MnGeO3 (space group #155)
functional: rigid-ion Morse (force field)
remark: not the ground state
bulk modulus: 178 GPa

CuSiP2 (space group #122)
functional: PET-MAD-S 1.6 (machine-learned potential)
lowest optical phonon at the zone centre (negative if imaginary): 114.7 cm⁻¹

InGa2AlSb4 (space group I-4)
functional: HSE06
formation energy: -0.25 eV/atom

Sc2IrCrO8 (space group #65)
functional: PET-OMat-S (machine-learned potential)
volume: 11.6 Å³/atom

RbCaVI2Cl4 (space group #5), ferromagnetic
functional: r2SCAN
net magnetic moment: 0.22 μB/atom

Cs2CeCl6 (space group #225)
functional: r2SCAN
remark: without LO-TO splitting
highest zone-center phonon frequency: 287 cm-1

C14H4S12 (space group #2)
functional: TASK
theoretical band gap: 1.43 eV

BaOsPtO6 (space group #163)
functional: MACE-MPA-0 (machine-learned potential)
elastic constant C44: 28.99 GPa
Poisson's ratio (Hill average): 0.342
longitudinal speed of sound in a polycrystal: 4.356 km/s
transverse speed of sound in a polycrystal: 2.134 km/s
elastic Debye temperature: 283.9 K

IrRhSi2 (space group #11)
functional: OFR2
remark: doubtful: the average over energy may be far from the value at the Fermi level itself, and can even change the other way
density of states within about 0.2 eV of the Fermi level: 0.350 states/eV per atom

MgIn (space group C2/m)
functional: PBEsol
theoretical band gap: 0.00 eV

Fe5Pt6Pd (space group #65), spins antiparallel between neighbouring (100) planes
functional: GAM
net magnetic moment: 0.00 μB/atom

Rb2HCl (space group P4/mmm)
functional: LDA
remark: without LO-TO splitting
highest zone-center phonon frequency: 415 cm-1

Hf2NbGa2 (space group P4/mbm)
functional: optB88-vdW
remark: doubtful: it includes the strain energy of another functional's geometry
formation energy: -0.41 eV/atom

L10 FePt, under +4.5% shear between [110] and [001]
functional: TM
net magnetic moment: 1.64 μB/atom
lab value: unstrained FePt (P4/mmm): net moment 1.7 μB/atom

C8H10N2O6 (space group P1)
functional: GW (G0W0@HSE06)
theoretical band gap: 6.50 eV

AgBGe4N4 (space group #215)
functional: BLYP
remark: without LO-TO splitting
highest zone-center phonon frequency: 993 cm-1

MoAu5 (space group #10), (001) in-plane biaxial strain of +1.6%
functional: PBEsol
theoretical band gap: 0.00 eV

Mo (space group I4/mmm)
functional: PBEsol+SOC
density of states within about 0.4 eV of the Fermi level: 0.959 states/eV per atom

In6NP4As (space group #156)
functional: SevenNet-l3i5 (machine-learned potential)
shear modulus (Hill average): 30.60 GPa
Young's modulus (Hill average): 78.76 GPa
elastic constant C11: 103.0 GPa
elastic constant C12: 41.80 GPa
elastic constant C13: 36.90 GPa
elastic constant C33: 117.2 GPa

CuPt-ordered Ga2PAs, P = 1.5 GPa
functional: r2SCAN
lowest optical phonon at the zone centre (negative if imaginary): 70.96 cm⁻¹

α-alane (AlH3), P = 10 GPa
functional: r2SCAN
mean electron effective mass: 0.35 m_e

MoRh6Sn (space group #123), (001) in-plane biaxial strain of -2%
functional: r2SCAN
density of states within about 0.2 eV of the Fermi level: 0.574 states/eV per atom
energy relative to the unstrained cell: 16.02 meV/atom
mean in-plane stress, positive in tension: -8.987 GPa

BaCaNH (space group #186)
functional: r2SCAN
density: 4.129 g/cm³
mean distance to the nearest neighbour: 2.422 Å
lattice constant a: 4.302 Å
lattice constant c: 9.657 Å
mean distance from the N site to its 3 nearest neighbours: 2.488 Å

CuMo8 (space group #139)
functional: HSE06
theoretical band gap: 0.00 eV